Simulation summary

samarium disulfide (space group P2_1/c, no. 14) / HSE06 / largest local magnetic moment (spin contribution): 4.944 μ_B
Ca2MnO4 (space group Pbam), (010) surface, 13.9 Å film / r2SCAN+rVV10 / largest local magnetic moment (spin contribution): 2.684 μ_B
CsK2OsO4 (space group I-4m2), (100) surface, 6.4 Å film / HSE06 / largest local magnetic moment (spin contribution): 0.405 μ_B
quadruple perovskite CaCu3Mn4O12 (space group Im-3) / PBEsol+U (remark: doubtful: the moment doesn't fit the electron count, so bands are partly filled on this k-mesh) / largest local magnetic moment (spin contribution): 3.239 μ_B
HMnCl3, atomically thin sheet / LDA / largest local magnetic moment (spin contribution): 4.786 μ_B
orthorhombic perovskite strontium zirconate (space group Pnma, no. 62), Bi on the Sr site (Bi_Sr), 1 in every 8 substituted / r2SCAN (remark: doubtful: the result may have an error that comes from the set-up or the analysis) / largest local magnetic moment (spin contribution): 0.185 μ_B
cobalt(III) phosphate (space group Pnma, no. 62) / LAK (remark: not the ground state) / largest local magnetic moment (spin contribution): 3.150 μ_B; vs lab value: ordered moment 3.1 μB (for Co, neutron powder diffraction)
K2NaCuF6 elpasolite / optB88-vdW / largest local magnetic moment (spin contribution): 1.054 μ_B
RbGd2CuS4 (space group Cmcm) / HLE17 / largest local magnetic moment (spin contribution): 6.557 μ_B
Sr3V2O8 (space group R-3m), Ir substituting for Sr (10-fold site), 1 in 6 / r2SCAN (remark: doubtful: differences from other cells or methods may come from unequal k-meshes, smearings or other settings) / largest local magnetic moment (spin contribution): 1.933 μ_B
Al2MnWO8 (space group Cmmm, no. 65), (010) surface, film 9.7 angstroms in thickness / r2SCAN / largest local magnetic moment (spin contribution): 2.647 μ_B
Mn3Ga2Al (space group Cmmm, no. 65), (100) surface, film 7.6 angstroms in thickness / PBEsol / largest local magnetic moment (spin contribution): 2.878 μ_B